Calculated properties

## tetragonal AlCuCl₄ in No. 112
DFT (r2SCAN) results
theoretical E_g (direct): 3.225 eV
experiment: optical gap 4.3 eV (powder, diffuse reflectance edge)

## CuAg2TeS3Cl in Cm
DFT-PBEsol results
V/N: 22.3 A^3/atom

## Tl2CO in P3m1
DFT-PBE results
mass density: 9.435 g cm⁻³
mean nearest-neighbor separation: 2.302 angstrom
a-axis length: 3.834 angstrom
unit cell dimension c: 6.040 angstrom
average nearest-neighbor distance at the 4-coordinate Tl site: 2.327 angstrom

## hexagonal Si in No. 194
DFT-PBE results
lowest Γ-point phonon frequency excluding acoustic modes (imaginary reported as negative): -99.22 cm⁻¹

## hexagonal Ni₆BSi₂ in No. 189, -0.8% uniaxial strain along [0001]
DFT-PBEsol results
V/N: 10.0 A^3/atom
experiment: unstrained Ni6BSi2 (P-62m): volume 10.38 Å³/atom (diffraction)

## V2ZrTi2N5 in Cm
PET-OMat-S (machine-learned potential) results
formation energy from the elements: -1.44 eV per atom

## tetragonal Cu₂AgTaTi in No. 107
EAM (force field) results
lowest Γ-point phonon frequency excluding acoustic modes (imaginary reported as negative): 73.51 cm⁻¹

## cubic Mg₃Na₂Te₄ in No. 215
WC results
formation energy from the elements: -0.79 eV per atom